Calculated properties

[MACE-MPA-0+D3(BJ) (machine-learned potential)] CaI6Mg2 [C2/m]: V/N = 35.8 Å³ per atom
[DFT-PBEsol] (110)-oriented CoFe2Ni surface [Pmmm], 6.1 Å thick layer: workfunction = 5.00 eV
[DFT-PBE] AgAu4, (001)-oriented film, ~7 Å thick ({110} of the parent cubic lattice), outermost Au replaced by Li: electronic DOS in a window of about ±0.2 eV centered on the Fermi energy = 0.277 states/eV per atom
[DFT (LDA)] Zr2Si3Ge [C2], (100) surface, 9.0 Å film: electronic DOS in a window of about ±0.2 eV centered on the Fermi energy = 0.478 states/eV per atom
[DFT-PBE] S3Se5Ti3W [P3m1]: electronic DOS in a window of about ±0.4 eV centered on the Fermi energy = 0.346 states/eV per atom
[DFT-PBEsol] GaInO3 [R3c]: V/N = 11.0 Å³ per atom [experiment: GaInO3 (P63/mmc): volume 11.42 Å³/atom (diffraction)]
[PET-OMat-S (machine-learned potential)] In2Ga2SbP3 [Cmm2]: ΔHf = -0.21 eV atom⁻¹
[DFT-PBEsol] (11-20)-oriented Al3In2Sb5 surface [R3m], 4.5 Å thick layer: surface energy = 0.45 J m-2